Task: estimate the DFT-HSE06 result for monoclinic ordered Sc0.5Al0.5N [No. 12].
Answer: computed band gap E_g 1.91 eV

Q: What does vdW-DF2 give for Sr2HgI4 [R-3m] (on the lattice of Ca2HgI4)?
A: The computed band gap E_g is 3.32 eV.

Task: estimate the DFT-r2SCAN result for orthorhombic MoC [No. 63].
Answer: computed band gap E_g 0.00 eV
In experiments on MoC (NaCl type, Fm-3m), the band gap is 0 eV (a metal, no gap).

Q: What does LC-ωPBE give for monoclinic Cd2Hg2ZnSe5 [No. 8] (+1.5% biaxial strain in the (001) plane)?
A: The computed band gap E_g is 5.30 eV.

Q: What does PBEsol+DMFT give for tetragonal Sc3Co2Zn [No. 123]?
A: The computed band gap E_g is 0.00 eV.

Q: What does DFT-HSE06 give for CdZn3Se4 [P-4m2] (-1.5% biaxial strain in the (110) plane)?
A: The computed band gap E_g is 2.01 eV.
Measurements on CdZn3Se4 (alloy, F-43m) find a band gap of 2.46 eV (film, 15 K, photoluminescence).

Q: What does DFT-HSE06 give for hexagonal PbCdSSe [No. 186] (on the lattice of HgCdSSe)?
A: The computed band gap E_g is 1.26 eV.

Q: What does DFT-HSE06 give for trigonal La3LuO6 [No. 156] (+1.2% uniaxial strain along [0001])?
A: The computed band gap E_g is 5.34 eV.

Task: estimate the SOGGA result for monoclinic In3GaPSb3 [No. 6] (+1.5% shear strain between [001] and [010]).
Answer: computed band gap E_g 0.00 eV

Q: What does DFT-HSE06 give for WS [I41md]?
A: The computed band gap E_g is 0.00 eV.

Q: What does DFT-HSE06 give for tetragonal BeHg2Zn2Se5 [No. 119] (+1.2% uniaxial strain along [100])?
A: The computed band gap E_g is 1.32 eV.

Task: estimate the DFT-HSE06 result for BaIrPdO6 [P312] (-2.4% biaxial strain in the (0001) plane).
Answer: computed band gap E_g 1.56 eV

Q: What does AM05 give for tetragonal TiPt3In2 [No. 123] (on the lattice of TiRh3In2)?
A: The computed band gap E_g is 0.00 eV.

Q: What does DD-PBE0 give for PbSiO4 [P2221]?
A: The computed band gap E_g is 4.45 eV.

Q: What does DFT-PBEsol give for trigonal MgCdZnO3 [No. 156] (-1.5% biaxial strain in the (0001) plane)?
A: The computed band gap E_g is 0.50 eV.

Task: estimate the r2SCAN+D3(BJ) result for orthorhombic Ca4Bi6O13 [No. 38] (at 20 GPa).
Answer: computed band gap E_g 2.06 eV
In the lab, Ca4Bi6O13 (Amm2) at ambient pressure shows a band gap of 2.82 eV (powder, diffuse reflectance).